First-principles data

Crystal & Space group & Case & Method & Remark & Result & experiment \\
\hline
FeTaO$_4$(110) & I4$_1$md & - & r2SCAN & on (110), next to O and Ta & energy barrier for H$_2$ dissociation from the molecularly adsorbed state (r²SCAN) 0.87 eV; r2SCAN H$_2$(g) dissociative chemisorption barrier 0.68 eV; E$_{TS}$ for H$_2$ dissociation in r2SCAN 0.68 eV & - \\
ilmenite-type ZnSnO$_3$ & - & face: (0 1 2) & a search for surface states (r2SCAN) & - & calculated total extent of surface states into the band gap 0.33 eV; calculated energy by which filled surface states extend into the bandgap 0.31 eV; calculated extension of empty surface states into the gap from the conduction band edge 0.02 eV & - \\
Pt$_3$Be$_2$Zn & P4/mmm & - & r2SCAN & - & formation energy from the elements -0.74 eV/atom & - \\
Ti$_2$NbC$_3$ & Pnma & dilute H solute & r2SCAN & - & ΔH$_{sol}$(H on C site) -0.78 eV; enthalpy of solution of H substituting for C at the solubility limit -0.33 eV; misfit volume of substitutional hydrogen on the carbon sublattice 0.8 Å^3 & - \\
HgIn$_4$Sb$_4$Te & R3m & - & r2SCAN & - & shear modulus G 21 GPa; Young's modulus E 53 GPa & - \\
ZrMoO$_4$ & P2/c & - & r2SCAN & - & total magnetic moment per atom 0.33 Bohr magnetons per atom & - \\
ScSbO$_3$ & Pmmn & - & G0W0@r2SCAN, before the exciton & - & calculated fundamental gap from G0W0 without electron–hole interaction 3.96 eV & - \\
Ac$_6$NpO$_{12}$ & R-3 & - & r2SCAN & the magnetic order is undecided & total magnetic moment per atom 0.05 Bohr magnetons per atom & - \\
Sr$_3$CaIr$_2$O$_9$ & P2$_1$/c & - & r2SCAN & - & volume 13.2 Å3/atom & volume 13.20 Å³/atom (300 K, diffraction) \\
Tb$_4$ZnSe$_3$ & I4/mmm & - & r2SCAN & 100% if the elements aren't told apart & proportion of the equilibrium particle surface occupied by the dominant facet type 67 % & - \\
Zr$_4$SnC$_2$ & Cmcm & - & r2SCAN & - & density ρ 6.93 g/cm^3; energy above the convex hull of competing phases 77 meV atom⁻¹; cohesive energy 6.68 eV/atom; DOS(E$_F$) 0.39 per eV per atom & - \\
ordered Sr$_{0.5}$Ca$_{0.5}$Al$_2$O$_4$ & Imm2 & - & r2SCAN & - & density ρ 3.40 g/cm^3; energy above the convex hull of competing phases 7 meV atom⁻¹; cohesive energy 6.24 eV/atom & - \\
Rb3Se5 & P1 & - & r2SCAN+rVV10 & - & formation energy from the elements -0.85 eV/atom & - \\
ordered MoAs$_{1.5}$P$_{0.5}$ & Cm & - & r2SCAN & - & volume 16.3 Å3/atom & - \\
BiZr$_4$Te$_3$ & Pmmn & - & r2SCAN+rVV10 & - & elongation of the equilibrium crystal habit 1.02; flatness of the minimum-surface-energy crystal shape 3.641; proportion of the equilibrium particle surface occupied by the dominant facet type 59 %; Wulff-averaged surface energy 0.53 J m-2; nanoparticle formation energy (size 5 nm) -0.757 eV/atom; sphericity (Wulff construction) 0.69 & - \\
LaBiSb & P4/nmm & - & r2SCAN+rVV10 & - & volume 31.6 Å3/atom & - \\
CaAl2Si2-type BaMg2As2 & P-3m1 & - & r2SCAN+rVV10 & - & volume 26.7 Å3/atom & - \\
LiSbO$_3$ & R3c & nonmagnetic calculation & r2SCAN+rVV10 & - & density ρ 5.79 g/cm^3; cohesive energy 4.49 eV/atom & - \\
Ba$_6$SnSbN$_2$ & P-6m2 & neutral N vacancy, N-rich regime & r2SCAN & - & E$_f$ 0.28 eV & - \\
KPt2Te3 & R-3m & - & r2SCAN+rVV10 & - & formation energy from the elements -0.64 eV/atom & - \\
PtS$_2$ & R-3m & - & r2SCAN+D4 & - & shear modulus G 25 GPa; Young's modulus E 65 GPa & - \\
WRu$_2$(116) & I4$_1$/amd & - & r2SCAN & - & surface energy σ 2.70 J m-2 & - \\
AgGe$_2$SbTe$_4$ & Pm & - & r2SCAN & - & formation energy from the elements -0.06 eV/atom & - \\
Ge$_5$Te$_6$ & C2/m & - & r2SCAN+rVV10 & - & shear modulus G 18 GPa; Young's modulus E 48 GPa & - \\
ordered ZnTe$_{0.25}$S$_{0.75}$ & P-43m & - & HSE06+D3 & - & formation energy from the elements -0.80 eV/atom & - \\
Mg3Rh4Al & P4/mmm & - & r2SCAN & - & shear modulus G 78 GPa; Young's modulus E 199 GPa & - \\
Pb$_2$Bi$_2$Te$_5$ & P-3m1 & - & r2SCAN+rVV10 & - & formation energy from the elements -0.36 eV/atom & formation enthalpy -225 kJ/mol \\
Bi2O2(SO4) & C2/c & (101) surface & r2SCAN & - & surface energy σ 0.47 J m-2 & - \\
KCuO & Cmcm & - & r2SCAN & - & density ρ 3.09 g/cm^3; energy above the convex hull of competing phases 20 meV atom⁻¹; cohesive energy 3.59 eV/atom & KCuO (KAgO type, I-4m2): density 3.27 g/cm³ (directly measured density) \\
CaMg$_{15}$Nb$_{32}$O$_{96}$ & C2 & - & HSE06 & - & calculated band gap 5.22 eV & - \\
Cs$_2$MnCl$_4$ & I4/mmm & - & r2SCAN+U+rVV10 & - & volume 31.3 Å3/atom & - \\
HfSiSe & P4/nmm & - & r2SCAN+rVV10 & - & calculated band gap 0.00 eV & - \\